NiAs-type PdSb, +3% biaxial strain parallel to (10-10); PBE; volume: 21.5 Å³ per atom [observed: unstrained PdSb (P63/mmc): volume = 20.10 Å³/atom (diffraction)]
Ga3AlP3As in Cm; PBE; volume: 21.5 Å³ per atom